First-principles data

| crystal | symmetry | theory | result | expt. |
|---|---|---|---|---|
| Cs2LiCuCl6 | I4/mmm, no. 139 | r2SCAN+rVV10 | magnitude of CQ(Li) 0.317 MHz; highest zero-field quadrupole resonance frequency of the Li nuclei 0.158 MHz; copper electric field gradient (Vzz) -16.2 ×10²¹ V/m²; asymmetry parameter η of the Cu EFG tensor 0.00; magnitude of CQ(Cu) 86.4 MHz; highest zero-field quadrupole resonance frequency of the Cu nuclei 43.2 MHz | - |
| La5PtIn2 | Pbam | r²SCAN | hyperbolic spectral bandwidth Δ(ħω) 0.00 eV; average interband ε₂ between 800 and 2500 nm 40 | - |
| TiRh4Zn2In | P4/mmm, no. 123 | r²SCAN | electron occupation of the 5s subshell per indium atom 1.2; occupied In 5s band centre relative to EF -6.72 eV; electron occupation of the 5p subshell per indium atom 2.4; occupied In 5p band centre relative to EF -3.82 eV | - |
| bromapatite (Ca5(PO4)3Br) | - | HSE | calculated minimum direct band gap 6.25 eV; calculated band-gap energy (incl. SOC) 6.24 eV | - |
| Zr8Ge2C3N3 | P-3m1, no. 164 | r²SCAN | formation energy from the elements -1.29 eV atom⁻¹ | - |
| BiSn4Te3 | I4/mmm, no. 139 | r2SCAN+rVV10 | perceptual lightness L* 89; CIELAB a* 1; b* coordinate in CIELAB colour space -3; CIE 1976 a,b chroma 3 | - |
| Y2NiRh | P21/m, no. 11 | r²SCAN | mean Bader atomic volume of yttrium 16.3 Å3; mean Bader atomic volume of nickel 22.3 Å3; mean Bader atomic volume of rhodium 27.8 Å3 | - |
| NaFeV2O7 | C2, no. 5 | r2SCAN+U | minimum V–O interatomic distance 1.69 Å; minimum Fe–O interatomic distance 2.00 Å; minimum Na–O interatomic distance 2.27 Å | - |
| KAcSeS | R3m | r2SCAN+rVV10 | V/N 32.3 Å^3/atom | - |
| Sc2PBr2 | P-3m1 | r2SCAN+rVV10 | average Sc Bader charge 1.69 e; average P Bader charge -1.93 e; average Br Bader charge -0.73 e | - |
| Sc2Pt3Cu3 | Pmmm, no. 47 | r²SCAN | interband ε2 at 0.5 eV 43; interband ε2 at 0.75 eV 23; interband ε2 at 1 eV 24; interband ε2 at 1.25 eV 32; interband ε2 at 1.5 eV 35; interband ε2 at 2 eV 26 | - |
| C10H17N3O5S | P21, no. 4 | r2SCAN+rVV10 | minimum H–O interatomic distance 0.97 Å; minimum H–N interatomic distance 1.01 Å; minimum C–H interatomic distance 1.08 Å; minimum C–N interatomic distance 1.30 Å; minimum C–O interatomic distance 1.34 Å; C–C nearest-neighbor distance 1.38 Å | - |
| La2ZnSn | Fm-3m, no. 225 | r²SCAN | electron occupation of the 5s subshell per tin atom 1.4; occupied Sn 5s band centre relative to EF -7.32 eV; electron occupation of the 5p subshell per tin atom 2.9; occupied Sn 5p band centre relative to EF -1.92 eV | - |
| Sc4MgRh2 | R-3m, no. 166 | r²SCAN | interband ε2 at 0.5 eV 43; interband ε2 at 0.75 eV 36; interband ε2 at 1 eV 24; interband ε2 at 1.25 eV 18; interband ε2 at 1.5 eV 16; interband ε2 at 2 eV 12 | - |
| Mg2NbIr5B2 | P4/mbm | r²SCAN | interband ε2 at 0.5 eV 9.6; interband ε2 at 0.75 eV 21; interband ε2 at 1 eV 33; interband ε2 at 1.25 eV 31; interband ε2 at 1.5 eV 24; interband ε2 at 2 eV 21 | - |
| CaCu2In3 | Cmcm | r²SCAN | elastic modulus c44 37.4 GPa; elastic modulus c55 35.7 GPa; elastic modulus c66 28.6 GPa | - |
| CdRh2O4 | Fd-3m, no. 227 | r²SCAN | bulk modulus K 189 GPa | - |
| LaScZn10 | Pmmm, no. 47 | r²SCAN | electron occupation of the 5d subshell per lanthanum atom 3.2; occupied La 5d band centre relative to EF -2.15 eV; electron occupation of the 4f subshell per lanthanum atom 0.2; occupied La 4f band centre relative to EF -1.68 eV; electron occupation of the 3d subshell per scandium atom 2.2; occupied Sc 3d band centre relative to EF -1.64 eV | - |
| Y3Co2In3 | Amm2, no. 38 | r²SCAN | ρλ product along the least favorable axis 48.8 ×10⁻¹⁶ Ω m² | - |
| AuInS2 | I-42m, no. 121 | r2SCAN+rVV10 | average Au Bader charge 0.03 e; average In Bader charge 1.32 e; average S Bader charge -0.68 e | - |
| Y5Rh2Cu | I4/mcm | r²SCAN | rhodium electric field gradient (Vzz) -6.17 ×10²¹ V/m²; asymmetry parameter η of the Rh EFG tensor 0.32; copper electric field gradient (Vzz) -0.06 ×10²¹ V/m²; asymmetry parameter η of the Cu EFG tensor 0.00; magnitude of CQ(Cu) 0.340 MHz; highest zero-field quadrupole resonance frequency of the Cu nuclei 0.170 MHz | - |
| tetragonal BaGd2Mn2O7 | P42/mnm, no. 136 | r2SCAN+U | V/N 12.9 Å^3/atom | volume 13.17 Å³/atom (diffraction) |
| MgCdSnF6 | P312, no. 149 | r²SCAN | average Mg Bader charge 1.79 e; average Cd Bader charge 1.49 e; average Sn Bader charge 1.71 e; average F Bader charge -0.83 e | - |
| RbLaTiSe4 | P21/m, no. 11 | r2SCAN+rVV10 | VB1–VB2 splitting 0.01 eV | - |